formula	space group	system	theory	atomic volume [Å3/atom]	experiment
tetragonal Ba2HgWO6	No. 121	-	HSE	18.8	-
hexagonal NaTl3	No. 191	-	r²SCAN	29.5	-
BaBeP	P-6m2	-	GGA-PBEsol	20.7	-
trigonal In4Nb2O7	No. 164	-	r²SCAN	22.0	-
NaAsS2	P21	-	r²SCAN	23.7	NaAsS2 (P21/c): volume 23.00 Å³/atom (diffraction)
trigonal Y4BCF4	No. 164	-	r²SCAN	15.3	-
tetragonal Sr2As	No. 139	-	r²SCAN	32.9	-
monoclinic NbVO5	No. 11	-	r2SCAN+rVV10	11.7	-
monoclinic K2NbO3(OH)	No. 13	-	r²SCAN	13.4	-
tetragonal Li21Nb3Ga2Te4	No. 129	spin polarisation off	r²SCAN	21.1	-
rhombohedral dilead trioxide	No. 148	-	r²SCAN	17.8	Pb2O3 (P21/c): volume 15.28 Å³/atom (diffraction)
CaEr2Hg6	P6/mmm	-	GGA-PBEsol	22.9	-
RaSnS2	P-1	-	r2SCAN+rVV10	30.0	-
orthorhombic Mn3As2	No. 38	-	r²SCAN	17.4	-
tetragonal SrBiI	No. 129	-	r2SCAN+rVV10	35.2	-
tetragonal LaInOI2	No. 129	-	rev-vdW-DF2	30.8	-